Computed values

Au1 Cu3 Sn4 (P-3m1), Ge substitutional on Sn (next to 3 Au and 3 Cu), doped with 25% germanium by PBEsol => cell parameter a 4.097 Å, c lattice constant 10.19 Å, average distance from the impurity site to the 6 nearest atoms 2.685 Å, volume change per atom -3.996 %
Al5 As3 Ga1 P3 (P3m1), S substitutional on P (site 1 of 3), site fraction 1/9 by r2SCAN => cell parameter a 3.944 Å, c lattice constant 19.21 Å, average distance from the impurity site to the 4 nearest atoms 2.449 Å, volume change per atom -0.238 %
Si1 Sn1 (P3m1) by PBEsol => cell parameter a 4.201 Å, c lattice constant 10.48 Å
Nb4AlC3 MAX phase, Zn substitutional on Al, doped with 25% zinc by PBE => cell parameter a 3.143 Å, c lattice constant 24.21 Å, average distance from the impurity site to the 12 nearest atoms 3.006 Å, volume change per atom -0.163 %
Pd2 Si1 (P31m), Ge substitutional on Si (site 2 of 2), site fraction 1/9 by PBEsol => cell parameter a 6.473 Å, c lattice constant 3.473 Å, average distance from the impurity site to the 9 nearest atoms 2.511 Å, volume change per atom 0.810 %
Hf3 Mo1 N4 (Pmn21), Nb substitutional on Hf (site 1 of 3), doped with 8.33% niobium by LDA => cell parameter a 5.691 Å, unit cell dimension b 5.954 Å, c lattice constant 5.140 Å, average distance from the impurity site to the 6 nearest atoms 2.204 Å, volume change per atom -0.614 %
N2 O1 Si1 Ti1 (Cm), F substitutional on O (next to 2 Ti), doped with 16.7% fluorine by PBE => cell parameter a 5.352 Å, unit cell dimension b 9.635 Å, c lattice constant 5.242 Å, average distance from the impurity site to the 2 nearest atoms 1.936 Å, volume change per atom 0.083 %
C3 Hf2 Zr1 (P-3m1) by PBE => cell parameter a 3.301 Å, c lattice constant 8.087 Å
cubic perovskite KBiO3 (Pm-3m) by PBEsol => cell parameter a 4.212 Å, density ρ 6.581 g cm⁻³, average nearest-neighbor distance ⟨dNN⟩ 2.280 Å, average bond length from K to its 12 closest atoms 2.978 Å; vs experiment: a = 4.229 Å (cubic perovskite, high-pressure synthesised)
S2 Se2 Ta1 W1 (P3m1) by r2SCAN+D3(BJ) => cell parameter a 3.310 Å, c lattice constant 12.64 Å
Cd1 O2 Zn1 (P3m1), In substitutional on Cd (site 2 of 2), site fraction 1/8 by PBEsol => cell parameter a 3.374 Å, c lattice constant 11.19 Å, average distance from the impurity site to the 4 nearest atoms 2.057 Å, volume change per atom -0.249 %
Ca2 F6 Sr1 (Immm) by PBE => cell parameter a 3.986 Å, unit cell dimension b 5.637 Å, c lattice constant 11.90 Å, density ρ 3.500 g cm⁻³, average nearest-neighbor distance ⟨dNN⟩ 2.404 Å, shortest nearest-neighbor distance 2.389 Å
ScInGa2O6 (P-3m1) by PBE => cell parameter a 3.346 Å, c lattice constant 12.01 Å
Rh2O3(II)-type In2O3, N substitutional on O (site 1 of 2), site fraction 1/24 by r2SCAN => cell parameter a 8.008 Å, unit cell dimension b 5.519 Å, c lattice constant 5.613 Å, average distance from the impurity site to the 4 nearest atoms 2.257 Å, volume change per atom 0.507 %
Mg3 O4 Zn1 (Cm), F substitutional on O (site 4 of 8), doped with 6.25% fluorine by r2SCAN => cell parameter a 10.41 Å, unit cell dimension b 3.513 Å, c lattice constant 10.42 Å, average distance from the impurity site to the 5 nearest atoms 2.192 Å, volume change per atom 2.120 %
Al1 Mo2 N4 W1 (Cm) by PBE => cell parameter a 12.33 Å, unit cell dimension b 3.087 Å, c lattice constant 5.849 Å, density ρ 7.604 g cm⁻³, average nearest-neighbor distance ⟨dNN⟩ 1.940 Å, β angle of the conventional unit cell 115.8 degrees
rock-salt ScBi (Fm-3m) by PBEsol => cell parameter a 5.942 Å, density ρ 8.041 g cm⁻³, average nearest-neighbor distance ⟨dNN⟩ 2.971 Å, shortest nearest-neighbor distance 2.971 Å; vs experiment: a = 5.95 Å (NaCl type)
Al3As2Sb (Imm2) by PBEsol => cell parameter a 4.128 Å, unit cell dimension b 12.38 Å, c lattice constant 5.832 Å, density ρ 3.929 g cm⁻³, average nearest-neighbor distance ⟨dNN⟩ 2.490 Å, shortest nearest-neighbor distance 2.463 Å
Al1 Ru2 Ti1 (P4/mmm) by PBEsol => cell parameter a 3.019 Å, c lattice constant 5.997 Å, density ρ 8.413 g cm⁻³, average nearest-neighbor distance ⟨dNN⟩ 2.605 Å, shortest nearest-neighbor distance 2.600 Å
Al1 Ru3 Si1 Y1 (P-6m2), Sc substitutional on Y, site fraction 1/6 by PBEsol => cell parameter a 5.461 Å, c lattice constant 3.729 Å, average distance from the impurity site to the 20 nearest atoms 3.274 Å, volume change per atom -0.541 %
Al2 As3 Ga1 (P3m1), In substitutional on Ga (site 2 of 2), site fraction 1/8 by PBE => cell parameter a 4.066 Å, c lattice constant 20.05 Å, average distance from the impurity site to the 4 nearest atoms 2.612 Å, volume change per atom 0.863 %
Ga1 In3 P4 (Amm2), Sn substitutional on In (site 1 of 2), doped with 8.33% tin by PBEsol => cell parameter a 4.081 Å, unit cell dimension b 8.237 Å, c lattice constant 11.51 Å, average distance from the impurity site to the 4 nearest atoms 2.542 Å, volume change per atom 0.687 %
Cu3Au-type VPt3 by PBE => cell parameter a 3.919 Å; vs experiment: a = 3.87 Å (diffraction)
Ge1 Li2 S4 Sr1 (I-42m), Bi substitutional on Ge, biaxial ε∥ = +0.8% on (001), doping level 1/4 by LDA => cell parameter a 6.505 Å, c lattice constant 7.660 Å, average distance from the impurity site to the 4 nearest atoms 2.531 Å, volume change per atom 2.000 %
As2 Cs2 Si1 (Ibam), Sn substitutional on As, doped with 12.5% tin by PBEsol => cell parameter a 7.596 Å, unit cell dimension b 14.59 Å, c lattice constant 6.501 Å, average distance from the impurity site to the 2 nearest atoms 2.630 Å, volume change per atom 3.163 %
Nb3In (Pm-3n) by PBEsol => cell parameter a 5.257 Å; vs experiment: a = 5.303 Å (A15, high-pressure synthesised)
Hf2SnS3Se3 (Cm) by PBE+D3(BJ) => cell parameter a 19.16 Å, unit cell dimension b 3.692 Å, c lattice constant 5.983 Å, density ρ 6.349 g cm⁻³, average nearest-neighbor distance ⟨dNN⟩ 2.589 Å, β angle of the conventional unit cell 91.42 degrees
MgZn2O3 (P3m1), N substituting for O (next to 3 Mg and 1 Zn), 8.33% N by r2SCAN => cell parameter a 3.229 Å, c lattice constant 7.938 Å, average distance from the impurity site to the 4 nearest atoms 2.002 Å, volume change per atom 0.891 %
Ba4Nb2O9 (P63/m), Zr substituting for Nb, 1 in 4 by PBEsol => cell parameter a 6.102 Å, c lattice constant 16.57 Å, average distance from the impurity site to the 3 nearest atoms 1.994 Å, volume change per atom 1.349 %
C5 Hf1 Ta4 (C2/m) by PBEsol => cell parameter a 10.49 Å, unit cell dimension b 3.163 Å, c lattice constant 7.751 Å
Ru3Pt (Pmm2), Zn substituting for Pt, 25% Zn by r2SCAN => cell parameter a 2.733 Å, unit cell dimension b 4.319 Å, c lattice constant 4.704 Å, average distance from the impurity site to the 12 nearest atoms 2.697 Å, volume change per atom -0.666 %
ScCl3 (R-3), Zr substituting for Sc, 12.5% Zr by r2SCAN+D3(BJ) => cell parameter a 6.358 Å, c lattice constant 17.56 Å, average distance from the impurity site to the 6 nearest atoms 2.534 Å, volume change per atom 0.314 %